Calculated properties

DFT-PBEsol run on Sr3Cr2O8 [R-3m, #166] finished: m_spin(Cr) = 0.71 μB
vdW-DF-cx run on spinel cadmium thiochromite finished: m_spin(Cr) = 2.71 μB; vs expt.: ordered moment 3 μB (normal cubic spinel, single crystal, for Cr, 2 K, SQUID magnetometry)
RPBE run on TlCr5Se8 [C2/m] finished: m_spin(Cr) = 2.83 μB
optB86b-vdW run on perovskite samarium orthochromite (remark: 4f moments left out) finished: m_spin(Cr) = 2.23 μB
HSE06+D3 run on CrF3 [R-3c] (remark: D3 may have made this false) finished: m_spin(Cr) = 2.42 μB; vs expt.: ordered moment 3 μB (for Cr, 4.2 K)
optB88-vdW run on rutile chromium(IV) oxide [P4_2/mnm, #136] finished: m_spin(Cr) = 1.74 μB
r²SCAN-L run on orthorhombic chromium monoboride finished: m_spin(Cr) = 0.00 μB
DFT (LDA) run on spinel magnesium chromite finished: m_spin(Cr) = 2.22 μB; vs expt.: ordered moment 2.63 μB (for Cr, 4.2 K)
DFT-PBE run on CrAs [Pnma] finished: m_spin(Cr) = 2.14 μB, m_spin(As) = 0.01 μB; vs expt.: ordered moment 1.7 μB (MnP type, for Cr)
DFT-PBE run on zinc chromite [Fd-3m, #227] finished: m_spin(Cr) = 2.34 μB
vdW-DF-cx run on Cr2GeC MAX phase [P63/mmc] finished: m_spin(Cr) = 0.60 μB
HSE06+D3 run on CrOCl [Pmmn] finished: m_spin(Cr) = 2.46 μB